Simulation summary

As substituting for Se in MgCd3Se4 (P-43m) (1 in 16) was studied in DFT (PBEsol), where its substitution energy equals 2.30 eV.

Al$_{4}$SnGeTe$_{2}$ (I$\bar{4}$, #82) was studied in DFT (r2SCAN), where its electron effective mass m* equals 0.22 m0.

Within DFT (r2SCAN), Mg$_{5}$InY$_{8}$Ga$_{2}$ (P4/mmm, #123) (pair arrangement: intermediate) is found to have an electronic density of states near the Fermi level (within about 0.4 eV) of 0.730 states/eV per atom and a pairwise interaction energy ΔE$_{int}$ (positive = repulsive) of 0.038 eV.

Within AM05, a neutral Ge interstitial in Na2BeGeAs2 (P3m1) (54-atom cell, from the pure elements) (remark: doubtful: it includes the strain energy of another functional's geometry) is found to have an E$_{f}$ of 2.17 eV.

The (001) facet of CuIn$_{2}$Sb$_{2}$ (P2$_{1}$/c, #14) (8.4 Å thick layer) was studied in rev-vdW-DF2 (remark: doubtful: it includes the strain energy of another functional's geometry), where its E$_{surf}$ equals 0.47 J/m².

Within DFT (PBEsol), a (110)-oriented film of zirconium titanate (~7 Å thick ({100} of the parent tetragonal lattice)) is found to have a calculated electronic band gap of 2.62 eV.

Neutral cadmium on the tin site (site 3 of 3) in Cd$_{2}$Sn$_{3}$ZnO$_{6}$ (Cm, #8) (24-atom cell, chemical potentials of the pure elements) was studied in DFT (LDA) (remark: doubtful: it includes the strain energy of another functional's geometry), where its E$_{f}$ equals 2.09 eV.

Within r2SCAN+D3(BJ)-ATM, LiSnS$_{2}$ (R$\bar{3}$m, #166) is found to have a calculated electronic band gap of 0.00 eV.

Within SevenNet-0 (machine-learned potential), FePt$_{3}$Ga (C2/c, #15) (remark: without LO-TO splitting) is found to have a maximum zone-center phonon frequency (no LO-TO splitting) of 211 cm-1.

Within HISS, germanium substituting for gallium in Sc$_{2}$AgGa (P4/mmm, #123) (1/8 substitution) is found to have an electronic density of states near the Fermi level (within about 0.4 eV) of 0.431 states/eV per atom.

BaSr$_{2}$Zr$_{2}$PbO$_{9}$ (P3m1, #156) was studied in mBEEF, where its hole effective mass (harmonic mean over directions) equals 1.369 m0.

The (100) surface of TiAl3N4 (I4/mmm) (10.3 Å film) was studied in TM, where its E$_{vac}$ − E$_{F}$ equals 2.16 eV.

Within DFT (PBEsol), Ca$_{3}$Ag$_{3}$As$_{2}$Sb (P$\bar{6}$2m, #189) is found to have an elastic constant C$_{44}$ of 43.17 GPa, a Poisson's ratio (Hill) of 0.255, a polycrystalline longitudinal sound velocity of 4.428 km s⁻¹, a speed of sound (shear waves, polycrystal) of 2.540 km s⁻¹ and a Debye temperature (elastic) of 301.6 K.

Within hybrid DFT (HSE06), potassium germyl (P2$_{1}$/m, #11) is found to have a minimum distance between any two atoms of 1.600 Å.

A neutral Zn vacancy (site 3 of 5) in Hg2Zn5S6Se (P1) (28-atom cell, from the pure elements) was studied in hybrid DFT (HSE06) (remark: doubtful: it includes the strain energy of another functional's geometry), where its E$_{f}$ equals 4.97 eV.

Within r2SCAN+SOC, the (11-20) surface of La2GaAl2Ge (P-6m2) (8.6 Å film) (remark: doubtful: it includes the strain energy of another functional's geometry) is found to have an E$_{surf}$ of 1.24 J/m².

Within DFT (r2SCAN), vanadium substituting for hafnium in Mg$_{2}$HfSnO$_{6}$ (R3, #146) (1/4 substitution) is found to have a net spin magnetization integrated over the cell of 1 μB and a max. atomic spin moment m$_{s}$ of 0.886 μB.

Sulfur substituting for phosphorus (site 1 of 2) in hexagonal zirconium monophosphide (P6$_{3}$/mmc, #194) (1/16 substitution) was studied in DFT (r2SCAN), where its a-axis length equals 3.709 Å, its lattice constant c equals 12.52 Å, its mean dopant-site bond length (CN = 6) equals 2.604 Å and its volumetric strain based on volume per atom equals -0.292 %.

CrPt$_{4}$ (C2/m, #12) was studied in PBEsol+DMFT, where its largest paramagnetic-state d-shell local moment at long times equals 2.909 μB and its max. d-shell μ$_{inst}$ equals 3.339 μB.

Silicon substituting for oxygen (site 1 of 2) in trirutile-type magnesium tantalate (1/24 substitution) was studied in hybrid DFT (HSE06), where its a-axis length equals 4.772 Å, its lattice constant c equals 9.305 Å, its mean dopant-site bond length (CN = 3) equals 2.241 Å and its volumetric strain based on volume per atom equals 3.330 %.

Within DFT (PBEsol), the (10$\bar{1}$0) facet of LiZrSe$_{2}$ (P$\bar{3}$m1, #164) (9.6 Å thick layer) is found to have a calculated electronic band gap of 0.00 eV.

Magnesium substituting for indium (next to 2 Ga and 10 In) in In$_{6}$Ga (C2/m, #12) (1/24 substitution) was studied in OFR2 (remark: doubtful: it includes the strain energy of another functional's geometry), where its substitution energy equals -0.12 eV.

The (010) surface of Ti2VSi3 (Amm2) (3.7 Å film) was studied in DFT (LDA), where its magnetization M equals 0.00 Bohr magnetons per atom.

Experimentally, bulk AsP (alloy, Cmce) has a band gap of 0.23 eV (FTIR absorption). An atomically thin sheet of AsP (P3m1, #156) (thickness 1 layer) was studied in DFT (LDA), where its calculated minimum direct energy gap equals 2.120 eV.